Calculated properties

| Formula | Symmetry | System | measured | Method | Remark | Result |
|---|---|---|---|---|---|---|
| orthorhombic nickel diphosphide (NiP2) | No. 58 | - | NiP2 (C2/c): volume = 14.59 Å³/atom (diffraction) | PET-OMat-S (machine-learned potential) | - | atomic volume 13.9 Å³ per atom |
| cubic IrPtGe | No. 216 | - | - | optB86b-vdW | without LO-TO splitting | highest optical phonon frequency at Γ 241 cm-1 |
| orthorhombic AuAgInSn3 | No. 25 | - | - | PET-MAD-S 1.6 (machine-learned potential) | - | atomic volume 25.2 Å³ per atom |
| trigonal RbZnAlBr6 | No. 149 | - | - | r2SCAN+D3(BJ)+SOC | doubtful | hole effective mass (harmonic mean over directions) 1.968 m₀ |
| tetragonal xenon difluoride (XeF2) | No. 139 | - | - | HSE06+D3 | - | calculated minimum direct band gap 4.832 eV |
| cubic TiCu3 | No. 225 | - | - | r2SCAN-L | - | density of states within about 0.2 eV of the Fermi energy 0.785 states/eV per atom; mean carrier speed at the Fermi energy 3.252 10⁵ m/s |
| monoclinic MgCd5S6 | No. 8 | (010) biaxial strain, ε = -3.6% | - | r²SCAN | - | a-axis lattice constant 6.895 Å; b-axis length 12.87 Å; cell length c 6.895 Å; calculated density 4.482 g/cm³; average nearest-neighbor distance ⟨dNN⟩ 2.477 Å; minimum distance from Cd to its nearest neighbors 2.512 Å |
| tetragonal LiAgSO4 | No. 82 | - | - | r²SCAN | - | electron effective mass m* 0.62 m₀ |
| hexagonal titanium arsenide (TiAs) | No. 187 | (0001) biaxial strain, ε = -3% | - | MACE-MPA-0 (machine-learned potential) | - | lowest optical phonon frequency at Γ (imaginary shown as negative) 219.1 cm-1 |
| monoclinic Li2ThGeSe4 | No. 10 | - | - | PBEsol | - | electron effective mass m* 0.65 m₀ |
| hexagonal CsSrCO3F | No. 187 | (11-20) biaxial strain, ε = -0.75% | - | PBEsol | without LO-TO splitting | highest optical phonon frequency at Γ 1439 cm-1 |
| stannite Ag2CdGeSe4 | - | - | - | r²SCAN | doubtful: the gap is so narrow that the bands may be inverted | electron effective mass m* 0.06 m₀ |
| orthorhombic ordered Sn0.25Si0.75Pb | No. 38 | - | - | PBEsol | - | density of states within about 0.4 eV of the Fermi energy 0.388 states/eV per atom; largest normal-mode wavenumber at the simulation cell's Brillouin-zone center 446.2 cm-1 |
| rhombohedral NiPtCl6 | No. 148 | - | - | BLYP | - | ΔHf -0.52 eV per atom |
| tetragonal lithium zinc bromide (Li2ZnBr4) | No. 111 | - | - | PBEsol | - | electron effective mass m* 0.35 m₀ |
| tetragonal ordered Mg0.5Cd0.5PtIn | No. 115 | (001) biaxial strain, ε = -1% | - | r²SCAN | - | lowest optical phonon frequency at Γ (imaginary shown as negative) 76.08 cm-1 |